[MACE-MPA-0 (machine-learned potential)] trigonal Cu2AlGaO4 (space group P-31m): volume per atom = 10.9 Å³/atom
[PET-OMat-S+D3(BJ) (machine-learned potential)] BaSrTiSnO6 (space group Pmmm), at 2.5 GPa: volume per atom = 13.0 Å³/atom
[SevenNet-l3i5 (machine-learned potential)] orthorhombic TiNbO4 (space group Imm2): volume per atom = 18.6 Å³/atom
[PET-MAD-S 1.6 (machine-learned potential)] HfNbTi2Si4 (space group Pmmm), at 5 GPa: volume per atom = 15.0 Å³/atom
[DFT (PBE)] tetragonal Co3Ni4Cu (space group P4mm), +1% [100] uniaxial strain: volume per atom = 11.1 Å³/atom
[PBEsol+D3(BJ)] blue gold (AuIn2), +1% isotropic strain within the (001) plane: volume per atom = 22.6 Å³/atom [lab value: unstrained AuIn2 (Fm-3m): volume 22.91 Å³/atom (diffraction)]
[DFT (PBE)] monoclinic ZnSeO4 (space group P2/c): volume per atom = 10.6 Å³/atom
[r2SCAN meta-GGA] beta-Si3N4, under 5 GPa: volume per atom = 10.2 Å³/atom [lab value: Si3N4 (P63/m) at ambient pressure: volume 10.39 Å³/atom (150 K, diffraction)]